DFT results

- antifluorite Li₂S (Fm-3m), uniaxial strain ∥ [111]: -1%: PBEsol calculated band gap Eg 3.17 eV
- B₂NP (Cm), uniaxial strain ∥ [010]: +1.5%: HSE06+D3(BJ) (remark: doubtful: the step to a band edge, which was taken from another method's bands, may not hold here) calculated band gap Eg 0.00 eV
- NaCl-type SrSe: PBEsol0 calculated band gap Eg 4.03 eV; vs lab value: band gap = 3.81 eV (NaCl structure, 2 K, indirect, X-Gamma)
- rock-salt SrTe (Fm-3m), at 0.5 GPa: PBE calculated band gap Eg 1.77 eV; vs lab value: SrTe (Fm-3m) at ambient pressure: smallest direct gap = 3.6 eV (optical spectroscopy)
- Ca4SeS3 (Pm-3m): PBEsol calculated band gap Eg 2.08 eV
- ZnO (F-43m): PBE+D3(BJ) calculated band gap Eg 0.89 eV; vs lab value: band gap = 3.27 eV (zinc blende)
- B6P (R-3m), +1.2% biaxial strain in the (0001) plane: HSE06@PBE calculated band gap Eg 3.21 eV; vs lab value: unstrained B6P (boron carbide type, R-3m): band gap = 3.3 eV (300 K, indirect, E perpendicular to c, optical absorption)
- half-Heusler ScNiSb (F-43m), at 10 GPa: HSE06 calculated band gap Eg 0.45 eV; vs lab value: ScNiSb (F-43m) at ambient pressure: band gap = 0.38 eV (Arrhenius fit of resistivity)
- rock salt LiCl: HSE06@PBE calculated band gap Eg 7.88 eV; vs lab value: band gap = 9.3 eV (NaCl structure)
- NbRuRhAl (P4mm): WC calculated band gap Eg 0.00 eV
- BAlP₂ (R3m): HSE06@PBE calculated band gap Eg 1.18 eV
- antifluorite Li₂Te (Fm-3m), uniaxial strain ∥ [111]: +1.2%: GW (G0W0@PBE) calculated band gap Eg 3.71 eV
- B₃N₂As (I-4m2): HSE06 calculated band gap Eg 1.58 eV
- zinc blende InP (F-43m), uniaxial strain ∥ [001]: +1.5%: GLLB-SC calculated band gap Eg 1.38 eV; vs lab value: unstrained InP (F-43m): band gap = 1.42 eV
- NbAsP (Cm): rSCAN calculated band gap Eg 0.00 eV
- fluorite-type PtSn₂ (Fm-3m): PBE calculated band gap Eg 0.00 eV
- RhAl (P3m1): optB86b-vdW calculated band gap Eg 0.00 eV
- SrGaSnH (P3m1), lattice fixed to that of SrGaGeH: PW91 (remark: doubtful: the gap is so narrow that the bands may be crossed or inverted) calculated band gap Eg 0.08 eV
- WC-type MoC, under 20 GPa: PBE calculated band gap Eg 0.00 eV; vs lab value: MoC (NaCl type, Fm-3m) at ambient pressure: band gap = 0 eV (a metal, no gap)
- ZrTa₂C₃ (I4/mmm): RPBE calculated band gap Eg 0.00 eV
- PbAl₂C₂ (P-3m1): PBEsol calculated band gap Eg 0.00 eV
- Ga₂Ge (I4/mcm): PBE calculated band gap Eg 0.00 eV
- ordered Sc₀.₅Al₀.₅N (R3m), uniaxial strain ∥ [1-100]: +0.8%: LDA calculated band gap Eg 2.87 eV
- δ-TiH₂ (Fm-3m), +2% (001) biaxial strain: PBE calculated band gap Eg 0.00 eV; vs lab value: unstrained TiH2 (Fm-3m): band gap = 0 eV (metallic, no gap)